DFT results

AM05 run on monoclinic ordered Sr₀.₅Ba₀.₅O₂ [C2], with the lattice vectors of SrCaO₄ (remark: doubtful: this method may have relaxed the cell to another structure than the given one) finished: calculated direct gap E_g,dir = 3.191 eV
OFR2 run on tetragonal Au₂Ti [P4/nmm] finished: N(E) within ~0.2 eV of E_F = 0.448 states/eV per atom
r2SCAN+rVV10 run on bcc V, [111] axis strained uniaxially by -1.5% finished: cell volume per atom = 13 A^3/atom [observed: unstrained V (Im-3m): volume = 13.86 Å³/atom (diffraction)]
BLYP run on tetragonal Cu₂SrTe₂ [I4/mmm], uniaxial strain ∥ [100]: +2.4%, transverse dimensions constant finished: energy relative to the unstrained structure = 3.779 meV/atom, longitudinal stress in uniaxial tension (+) or compression (−) = 1.839 GPa
rVV10 run on monoclinic GeSn₂Se₆ [C2/m] finished: incompressibility = 35 GPa
r2SCAN-L run on tetragonal CuAgBa₂S₄ [P4/mmm] finished: N(E) within ~0.2 eV of E_F = 0.358 states/eV per atom
DFT-LDA run on trigonal TlCdRbCl₆ [P312] (remark: doubtful: it relaxed to a cell whose proportions differ from the given one's by over 8%; without LO-TO splitting) finished: top zone-centre optical mode = 252 1/cm
PBEsol+D3 run on tetragonal Al₂GaP₂As [I4̄m2], [110] axis strained uniaxially by +1.5% finished: calculated direct gap E_g,dir = 1.541 eV